DFT results

formula & symmetry & measured & functional & result \\
\hline
(NO$_{2}$)CoNF$_{4}$ & Cm & - & r²SCAN+U+rVV10 & net magnetic moment μ 0.0 μB/atom \\
NaNiZr2F11 & C2/m & volume = 13.85 Å³/atom (293 K, diffraction) & DFT (PBE) & volume per atom 15 Å^3/atom \\
Ba$_{2}$HfTcO$_{6}$ & P4/mmm & - & r2SCAN meta-GGA & maximum local magnetic moment 1.56 μB; μ_0M_s 0.00 T; FM stabilisation energy against the most favourable competing order -274 meV per magnetic atom \\
Na$_{4}$AgBr$_{5}$ & R$\bar{3}$m & - & HSE06 hybrid DFT & calculated electronic band gap 4.0 eV \\
BaPb4Sb2Te3 & R-3m & - & optB86b-vdW & ΔE$_{f}$ -0.4 eV per atom \\
Na$_{15}$Y$_{3}$Cu$_{2}$ & P4/mmm & - & r2SCAN meta-GGA & volume per atom 33 Å^3/atom \\
β-copper gallium oxide & - & CuGaO2 (R-3m): density = 6.034 g/cm³ (X-ray) & r2SCAN meta-GGA & crystal density 5.76 g cm⁻³; decomposition energy (negative if stable) 174 meV atom⁻¹; energy of cohesion 4.44 eV per atom \\
V$_{4}$Zn$_{5}$ & I4/mmm & - & r2SCAN meta-GGA & ΔE$_{f}$ -0.1 eV per atom \\
Eu$_{2}$ReC$_{3}$H & Immm & - & r2SCAN meta-GGA & crystal density 9.01 g cm⁻³; decomposition energy (negative if stable) 455 meV atom⁻¹; energy of cohesion 5.14 eV per atom; density of states at the Fermi level 0.49 per eV per atom \\
CoNi3Ge3Sb & Pm & - & r2SCAN meta-GGA & maximum local magnetic moment 0.78 μB; μ_0M_s 0.00 T; absolute DOS spin polarization at E$_{F}$ 0.0 %; FM stabilisation energy against the most favourable competing order -16 meV per magnetic atom \\
Cs$_{2}$HfBr$_{6}$ (cesium hafnium bromide) & P6$_{3}$mc & - & r²SCAN+rVV10 & net magnetic moment μ 0.0 μB/atom \\
HgO (mercuric oxide) & R$\bar{3}$c & HgO (Pnma): density = 11.14 g/cm³ (298 K), cohesive energy = 401.32 kJ/mol (enthalpy of atomisation at 298.15 K) & r²SCAN+rVV10 & crystal density 9.77 g cm⁻³; decomposition energy (negative if stable) 207 meV atom⁻¹; energy of cohesion 2.04 eV per atom \\
CsLuSe$_{2}$ & R$\bar{3}$m & - & r2SCAN meta-GGA & net magnetic moment μ 0.0 μB/atom \\
W$_{3}$O$_{4}$Cl$_{8}$ & P1 & - & DD-RSH-CAM with spin-orbit coupling & calculated energy by which the lowest direct gap exceeds the band gap with the DD-RSH-CAM functional 0.03 eV \\
PbHfO$_{3}$ (lead hafnate) & Cmcm & PbHfO3 (perovskite, Pbam): band gap = 3.4 eV (optical measurement) & HSE06 hybrid DFT & calculated direct band gap 3.89 eV \\
Li$_{2}$NiN & P6/mmm & - & r2SCAN meta-GGA & absolute DOS spin polarization at E$_{F}$ 4 % \\